| Crystal | Symmetry | System | Functional | Result | experiment |
|---|---|---|---|---|---|
| Bi2O2Se | I4/mmm | (100) surface, 7.7 Å film | LDA | ionization potential (IP) 5.05 eV | Bi2O2Se (I4/mmm): ionisation energy 5.1 eV (n-type, valence band level) |
| wurtzite GaN | P63mc | - | r2SCAN+D4 | calculated Eg 2.34 eV | band gap 3.4 eV (wurtzite, optical) |
| AlB3N2P2 | Cm | neutral vacant B site (Va_B) (site 1 of 3), 32-atom host supercell, chemical potentials taken from the elemental phases | MACE-MPA-0+D3(BJ) (machine-learned potential) | E_f 1.45 eV | - |
| NaBa3BiO6 | R-3c | - | GGA-PBEsol | calculated Eg 2.16 eV | - |